Computed values

At the DFT-PBE level, LaGd3S6 [P3m1] shows a ΔEf of -2.05 eV/atom.
At the SevenNet-l3i5 (machine-learned potential) level, rock-salt HgTe shows a volume of 29.1 Å3/atom. Experimentally, HgTe (F-43m) has a volume of 33.70 Å³/atom (diffraction).
According to PBE+U, SbFeO3 [R3c] ((0001)-layered antiferromagnetic order) has a net spin moment of 0.00 μB per atom.
According to r2SCAN+D3(BJ), Mo3ReS8 [Pmm2] (-0.8% biaxial strain in the (010) plane) has a maximum first-shell bond length around rhenium of 2.399 Å and an ε⊥ (normal to the (010) plane) of 0.423 %.
At the PET-OMat-S+D3(BJ) (machine-learned potential) level, CrO3 [Ama2] ((001) plane strained biaxially by -3.6%) shows a ΔE vs. the undeformed cell of 7.585 meV/atom and a mean biaxial stress (tension positive) of -2.386 GPa.
According to DFT-PBEsol, Na3Sb [P6_3/mmc] (with the lattice vectors of Na3As) has an average nearest-neighbor distance ⟨dNN⟩ of 2.949 Å and an average nearest-neighbor distance at the 11-coordinate Sb site of 3.125 Å.
At the DFT-PBEsol level, ScLuF6 [P2/m] (remark: without LO-TO splitting) shows a maximum zone-center phonon frequency (no LO-TO splitting) of 503 cm^-1.
At the DFT-PBEsol level, W3Ti2CN4 [P3m1] ((0001) plane strained biaxially by -1.5%) shows an ε⊥ (normal to the (0001) plane) of 0.609 %.
At the MACE-MPA-0+D3(BJ) (machine-learned potential) level, CPb2O6 [C2] shows a modulus of rigidity (Hill average) of 25.84 GPa, a modulus of elasticity (Hill average) of 69.61 GPa, a ν_VRH of 0.347, a vL (polycrystal) of 3.733 km s⁻¹, a transverse sound velocity vt of the polycrystalline aggregate of 1.807 km s⁻¹ and an elastic Debye temperature θD of 262.8 K.
At the PBE0 level, Cu4NF [P-43m] shows a calculated Eg^dir of 1.913 eV.
According to DFT (r2SCAN), rock-salt SnSe (+1.5% axial strain along [001] at fixed cross-section) has a calculated electronic band gap of 0.00 eV. In experiments on unstrained SnSe (orthorhombic layered (GeS type), Pnma), the band gap is 0.8 eV (single crystal, 300 K, optical reflectance).
According to DFT (r2SCAN), InAuO2 [P6_3/mmc] has a calculated Eg^dir of 1.363 eV.
At the DFT-PBE level, ordered Cs0.5K0.5I [R-3m] (under an applied pressure of 2 GPa) shows a C33 of 24.20 GPa, a C44 of 14.38 GPa, a ν_VRH of 0.350, a vL (polycrystal) of 2.673 km s⁻¹, a transverse sound velocity vt of the polycrystalline aggregate of 1.285 km s⁻¹ and an elastic Debye temperature θD of 120.0 K.
At the LDA (VWN) level, CoFe [Pm-3m] shows a net spin moment of 2.17 μB per atom. In experiments on it, the saturation moment per atom is 2.35 μB (CsCl type (B2), atomically ordered).
According to DFT (LDA), CrY2CaO6 [R-3] (under an applied pressure of 12 GPa) has a D(E) averaged from about 0.2 eV below to about 0.2 eV above EF of 0.521 states/eV per atom, a DOS spin polarization near EF of 100 % and a max. atomic spin moment ms of 1.815 μ_B.
According to PBE+D3(BJ), Sn2GeSiO8 [Cmm2] has a volume of 10.6 Å3/atom.